ordered In0.5Al0.5P (P-4m2), -0.8% uniaxial deformation along [110] / hybrid DFT (HSE06) / calculated smallest direct gap 2.519 eV [experimental value: In0.5Al0.5P (zincblende random alloy, F-43m): smallest direct gap 2.6 eV (film, low-temperature optical absorption)]
α-cristobalite SiO2 (P4_12_12), external pressure of 1.5 GPa / Vashishta (force field) / volume 12.7 Å³ per atom [experimental value: SiO2 (P41212) at ambient pressure: volume 14.35 Å³/atom (diffraction)]
L12 ScAl3 / WC (remark: doubtful) / mean Fermi velocity 7.231 10⁵ m/s
wurtzite BP (P63mc) / PET-MAD-S 1.6 (machine-learned potential) / volume 11.7 Å³ per atom [experimental value: BP (F-43m): volume 11.68 Å³/atom (diffraction)]